DFT results

sX-LDA predicts that MgCdPb2O4 (Pmm2) (on the lattice of MgCdSn2O4) has a calculated band gap Eg of 1.3 eV.
PBEsol+SOC gives MnNi5In4 (P4/mmm) an electronic density of states near the Fermi level (within about 0.2 eV) of 0.532 states/eV per atom, a maximum local spin moment of 3.395 μB and a maximum absolute local orbital moment of 0.020 μB.
When S (Fddd) is measured, the band gap is 2.5 eV. r²SCAN+D3(BJ) gives S (C2/c) a calculated band gap Eg of 1.8 eV.
Stillinger-Weber (force field) gives Hg4Zn4Se7Te (P3m1) a cell volume per atom of 26 Å³ per atom.
PET-OMat-S+D3(BJ) (machine-learned potential) gives Cd2Hg3Te5 (I-4m2) (remark: without LO-TO splitting) a highest-frequency Γ mode without LO–TO splitting of 151 cm⁻¹.
MS-B86bl predicts that Pt4NiCd (P4/mmm) (remark: doubtful: it includes the strain energy of another functional's geometry) has a ΔHf of -0.1 eV atom⁻¹.
MACE-MPA-0 (machine-learned potential) predicts that Co4NiVS8 (R3m) (+2% biaxial strain in the (0001) plane) has a cell volume per atom of 15 Å³ per atom.
PBEsol predicts that Ba2HfNbSe6 (P4/mmm) has an optical reflectance for 589 nm light of 37.10 %, a real refractive index (589 nm) of 2.306, an imaginary refractive index (589 nm) of 1.933, a real refractive index (193 nm) of 1.632 and an imaginary refractive index (193 nm) of 1.455.
As measured, Se (P21/c) at ambient pressure has a volume of 29.81 Å³/atom (299 K, diffraction). rev-vdW-DF2 gives Se (C2/m) (under 6 GPa) a cell volume per atom of 21 Å³ per atom.
PET-OMAD-S (machine-learned potential) gives YPd2Al (P6_3/mmc) (-1% (0001) biaxial strain) an elastic strain energy of 2.392 meV per atom and an average in-plane stress (tensile positive) of -2.124 GPa.
PET-OMat-S (machine-learned potential) predicts that AgFe4MnSe8 (F-43m) (remark: not the ground state) has a lowest optical phonon frequency at Γ (imaginary shown as negative) of -25.00 cm⁻¹.
When Kr (solid, Fm-3m) is measured, the electron mass is 0.5 m_e (from Wannier series of methyl iodide impurity, impurity absorption spectra). rSCAN predicts that Kr (Fm-3m) has an electron effective mass m* of 0.52 m_e.
optB88-vdW gives YCr4Cu3O12 (Im-3) a net magnetic moment μ of 0.3 μB per atom.
r²SCAN predicts that Pt2Ni3CoAl6 (Amm2) has an electronic density of states near the Fermi level (within about 0.4 eV) of 0.387 states/eV per atom, an electron spin polarization in an energy window around EF of -8.84 % and a maximum local spin moment of 1.063 μB.
HSE06@PBE predicts that a free-standing 2D crystal of In2SeS (remark: doubtful) has an electron affinity χ of 4.1 eV.
PET-OMat-S (machine-learned potential) gives Li5PO (P4/mmm) (remark: doubtful: the cell is unstable against strain in DFT) a stiffness matrix element C11 of 125.7 GPa, a stiffness matrix element C12 of 15.70 GPa, a stiffness matrix element C13 of 27.56 GPa, a stiffness matrix element C33 of 83.52 GPa and a stiffness matrix element C44 of -20.82 GPa.